Calculations on Zr6WPd in I4/mmm with r²SCAN+D3(BJ)-ATM yield a V/N of 21 Å³/atom.

Calculations on Sc$_4$TiMnCo$_6$ in P-3m1 with DFT-r2SCAN (remark: doubtful) yield a V/N of 15 Å³/atom.

Calculations on NbW$_4$Mo$_5$ in P4/mmm with DFT-r2SCAN yield a V/N of 16 Å³/atom.

With DFT-PBEsol, we obtain for Hf$_2$Ti$_2$Al$_3$ in P6/mmm (+1.5% uniaxial strain along [1-100]) a V/N of 17 Å³/atom.

With DFT-HSE06, we obtain for URh2Sn2 in I4/mmm, No. 139 (remark: not the ground state) a V/N of 21 Å³/atom.

With BEEF-vdW, we obtain for Sn$_2$Ge$_2$Si$_3$ in R3m a V/N of 26 Å³/atom.

With DFT-PBEsol, we obtain for HfCo$_2$Ga in Pm-3m a V/N of 13 Å³/atom.

Calculations on PbSe$_2$ in Pbcn with SCAN+rVV10 yield a V/N of 31 Å³/atom.

With vdW-DF-cx, we obtain for MoRu$_5$ in Cmmm (at 1.5 GPa) a V/N of 14 Å³/atom.

Calculations on Sc$_8$Ge$_4$S in R-3m (at 5 GPa) with MACE-MPA-0 (machine-learned potential) yield a V/N of 20 Å³/atom.

With DFT-r2SCAN, we obtain for SbAlPAs in I4$_1$md a V/N of 20 Å³/atom.

With HSE06+D3, we obtain for tellurobismuthite (Bi$_2$Te$_3$) (+2.4% uniaxial strain along [0001]) a V/N of 35 Å³/atom. As measured, unstrained Bi2Te3 (R-3m) has a volume of 33.95 Å³/atom (diffraction).

Calculations on Ca6AlSnO2 in Fm-3m (+1.5% biaxial strain in the (001) plane) with DFT-PBEsol yield a V/N of 22 Å³/atom.

With DFT (LDA), we obtain for Hg$_4$SSe$_2$Te in Pmm2 (at 2 GPa) a V/N of 28 Å³/atom.

With HSE06+D3, we obtain for CH$_3$N$_3$O$_2$S in P-1 (+3% uniaxial strain along [001]) a V/N of 12 Å³/atom. Experimentally, unstrained CH3N3O2S (P-1) has a volume of 11.45 Å³/atom (120 K, diffraction).

With DFT-HSE06, we obtain for W$_5$Co in Cmmm (-0.75% uniaxial strain along [100]) (remark: doubtful) a V/N of 15 Å³/atom.